Computed values

rSCAN run on Sr2ZrSnO6 (I4/m), +2.25% biaxial strain in the (001) plane finished: m_e* = 0.51 mₑ
revPBE run on monoclinic MgZn2O3 (Cm), +2% [010] uniaxial strain finished: hole effective mass m_h* harmonically averaged over directions = 0.726 mₑ
DFT (PBEsol) run on trigonal MgCd3S2Se2 (P3m1) finished: Debye temperature Θ_D from the average sound velocity = 208.4 K
MACE-MPA-0 (machine-learned potential) run on coesite (SiO2), biaxially strained by -3% in the (001) plane (remark: without LO-TO splitting) finished: highest-frequency Γ mode without LO–TO splitting = 1254 cm-1; vs lab value: unstrained SiO2 (P42/mnm): highest zone-centre phonon 966.2 cm⁻¹ (Raman)
r2SCAN meta-GGA run on trigonal MgCdZnO3 (P3m1) finished: atomic volume = 13.3 Å³ per atom
DFT (PBE) run on chalcopyrite CuAlTe2, -1.2% [110] uniaxial strain finished: atomic volume = 27.9 Å³ per atom
DFT (PBEsol) run on tetragonal RuPdSn8 (I-4c2) finished: atomic volume = 22.9 Å³ per atom
DFT (PBE) run on trigonal Li2F (P-3m1) finished: minimum optical phonon frequency ω_min at the Γ point (imaginary modes negative) = 192.3 cm-1
PBE+U run on tetragonal CsRb4Fe3O6 (I-42d) finished: formation energy from the elements = -1.56 eV atom⁻¹
DFT (PBEsol) run on orthorhombic SrSnS3 (Pnma), +3% [100] uniaxial strain finished: hole effective mass m_h* harmonically averaged over directions = 0.813 mₑ, elastic strain energy = 2.546 meV atom⁻¹, uniaxial stress σ (positive in tension) = 1.236 GPa
DFT (PBEsol) run on Cs2Au2Zr2PN3 (Fmm2) finished: formation energy from the elements = -0.55 eV atom⁻¹
PBE+D3 run on orthorhombic Ba3Al2Si2 (Immm) finished: atomic volume = 30.9 Å³ per atom; vs lab value: volume 29.86 Å³/atom (diffraction)
DFT (PBE) run on cubic Sr2PbSnO6 (Fm-3m) finished: formation energy from the elements = -1.88 eV atom⁻¹
SevenNet-l3i5 (machine-learned potential) run on monoclinic MgMnCo2Ag2 (P2_1/m), -2.25% [001] uniaxial strain, lateral dimensions fixed finished: elastic strain energy = 3.743 meV atom⁻¹, uniaxial stress σ (positive in tension) = -3.817 GPa
r²SCAN+D3(BJ) run on IrO2 (Pa-3) finished: atomic volume = 9.6 Å³ per atom; vs lab value: IrO2 (P42/mnm): volume 10.68 Å³/atom (diffraction)
DFT (PBE) run on WMoSe4, 2D form, under an in-plane biaxial strain of +4% finished: ionization energy = 5.28 eV